Computed values

With HISS, we obtain for the (110) surface of Rh2AgZn3 (P4/mmm) (8.6 Å film) a calculated Eg of 0.00 eV.
Calculations on the (001) face of Mg2SiO4 (Fddd) (thickness t = 10.8 Å) with PBEsol yield a calculated Eg of 3.39 eV. As measured, bulk Mg2SiO4 (Pnma) has an optical gap of 8.4 eV (optical absorption and reflectivity).
With WC, we obtain for the (010) face of Ni7Al3 (C2/m) (thickness t = 7.3 Å) a calculated Eg of 0.00 eV.
With HSE06, we obtain for the (001) face of YAgS2 (P-421m) (thickness t = 12.2 Å) a calculated Eg of 2.75 eV.